Calculated properties

formula  symmetry  system  method  remark  result  experiment
InAl$_{2}$B$_{2}$N$_{5}$  Imm2  +1.5% uniaxial strain along [001]  SOGGA11  -  average volume per atom 9.1 Å³/atom  -
SnSi$_{4}$O$_{9}$  C2  -  MACE-MPA-0 (machine-learned potential)  -  K$_{0}$ 110 GPa  -
Al$_{5}$N$_{2}$P$_{2}$As  Imm2  -  MACE-MPA-0 (machine-learned potential)  doubtful: it relaxed to a cell whose proportions differ from the given one's by over 8%  K$_{0}$ 106 GPa  -
BaLiCuSi  R3m  -  WC  -  DOS within ~0.2 eV of E$_{F}$ 0.385 states/eV per atom; average v$_{F}$ 4.647 10⁵ m/s  -
V$_{5}$Pb  Cmmm  -  PBEsol+SOC  -  computed E$_{g}$ 0.00 eV  -
ordered InP$_{0.4}$As$_{0.4}$Sb$_{0.2}$  Imm2  -  DFT (PBEsol)  -  elastic Debye temperature θ$_{D}$ 241.7 K  -
ordered CdGe$_{0.5}$Si$_{0.5}$As$_{2}$  I$\bar{4}$  -  GLLB-SC  -  average electron effective mass 0.04 m₀  -
In$_{3}$Ga$_{2}$AlSb$_{6}$  C222  -  DFT (r2SCAN)  without LO-TO splitting  highest phonon wavenumber at q = 0 (without LO–TO splitting) 300 cm^-1  -
PtZn$_{3}$  Pmm2  -  DFT (LDA)  -  transverse acoustic velocity v$_{T}$ in polycrystalline form 2.338 km s⁻¹; elastic Debye temperature θ$_{D}$ 330.9 K  -
TaSe$_{2}$H  R3m  -  HSE06+D3  -  computed E$_{g}$ 2.36 eV  -
ZrTiPt2Si2  P-4m2  -2.4% biaxial strain in the (100) plane  DFT (LDA)  -  computed minimum direct band gap 1.018 eV  -
BaSr2I6  R-3m  -  rVV10  -  ΔE$_{f}$ -2.07 eV atom⁻¹  -
Pt3Rh  Pm-3m  -  hybrid DFT (HSE06)  -  wavenumber of the lowest-lying optical phonon at the Brillouin zone centre (negative if imaginary) 133.6 cm^-1  -
K$_{2}$CdTe$_{2}$  Ibam  -  PET-MAD-S 1.6 (machine-learned potential)  -  VRH shear modulus G 7.81 GPa; isotropic Young's modulus in the Voigt–Reuss–Hill (VRH) scheme 20.27 GPa; Poisson's ratio (Voigt–Reuss–Hill average) 0.298; polycrystalline longitudinal sound velocity 2.640 km s⁻¹; transverse acoustic velocity v$_{T}$ in polycrystalline form 1.417 km s⁻¹; elastic Debye temperature θ$_{D}$ 140.0 K  -
BaPdSi$_{2}$  R$\bar{3}$m  -  DFT (LDA)  -  DOS within ~0.2 eV of E$_{F}$ 0.373 states/eV per atom; average v$_{F}$ 5.460 10⁵ m/s  -
TlBiSe$_{2}$  R3m  -  RPA@r2SCAN  -  ΔE$_{f}$ -0.47 eV atom⁻¹  -
Ag2SbAlSe4  I-4  -  hybrid DFT (HSE06)  -  ΔE$_{f}$ -0.40 eV atom⁻¹  -
AlInP2  Pmn21  -  DFT (r2SCAN)  -  average volume per atom 22.9 Å³/atom  -
AuCuZnAl  F$\bar{4}$3m  -  hybrid DFT (HSE06)  without LO-TO splitting  highest phonon wavenumber at q = 0 (without LO–TO splitting) 232 cm^-1  -
ordered Sn$_{0.5}$Ge$_{0.5}$  F$\bar{4}$3m  +1.5% biaxial strain in the (001) plane  TM  -  DOS within ~0.2 eV of E$_{F}$ 0.028 states/eV per atom; E(ε) − E(0) 3.293 meV per atom; mean in-plane stress σ$_{∥}$ (positive = tensile) 1.454 GPa  -
rock salt LaO  Fm$\bar{3}$m  -1.5% biaxial strain in the (001) plane  CHGNet 0.3.0 (machine-learned potential)  -  average volume per atom 17.1 Å³/atom  -
half-Heusler ZrIrSb  -  -  hybrid DFT (HSE06)  -  computed minimum direct band gap 2.600 eV; m$_{h}$* (harmonic average over directions) 0.338 m₀; VRH shear modulus G 82.92 GPa; isotropic Young's modulus in the Voigt–Reuss–Hill (VRH) scheme 213.9 GPa; elastic stiffness c11 274.1 GPa; elastic stiffness c12 117.0 GPa  smallest direct gap 1.9 eV (powder, diffuse reflectance)
Ba$_{2}$SeF$_{2}$  I4/mmm  -  DFT (LDA)  -  ΔE$_{f}$ -3.45 eV atom⁻¹  -
Cu$_{6}$ZnGe  P$\bar{6}$m2  -  hybrid DFT (HSE06)  -  computed E$_{g}$ 0.00 eV  -